First-principles data

CoB (Pnma) by PBEsol+DMFT -> largest long-lived d-shell local moment in the paramagnetic state 0.055 μB, maximum instantaneous local moment of a d shell 1.401 μB, m*/m_band 1.287
Ca5ZnIn4, (110)-oriented slab, about 8 Å thick, with cadmium in place of the outermost indium by HSE -> WF 3.23 eV
tetragonal Au5In (P4/mmm), Hg_{In}, 1 out of 4 by GGA-PBEsol -> DOS near EF (about ±0.4 eV) 0.330 states/eV per atom
anti-CdCl2-type diyttrium carbide by PET-OMAD-S (machine-learned potential) -> average volume per atom 22.2 A^3/atom [observed: volume = 22.71 Å³/atom (diffraction)]
cubic Ir7Cu (Fm-3m) by HSE -> DOS near EF (about ±0.4 eV) 0.819 states/eV per atom
tetragonal Co4Ni (I4/m), (110) facet, 3.9-Å-thick slab by GGA-PBEsol -> mean nearest-neighbour distance 2.319 Å, slab thickness d between the centres of the outermost atoms 2.858 Å, shortest nearest-neighbor distance 2.302 Å
tetragonal Ag2GaGeTe4 (I-4), neutral V_{Ga}, 32-site supercell by optB86b-vdW -> DOS near EF (about ±0.4 eV) 0.278 states/eV per atom
hexagonal Zr3GaN2 (P63/mmc), Al_{Ga}, 1 out of 6 by GGA-PBEsol -> energy of substitution 0.30 eV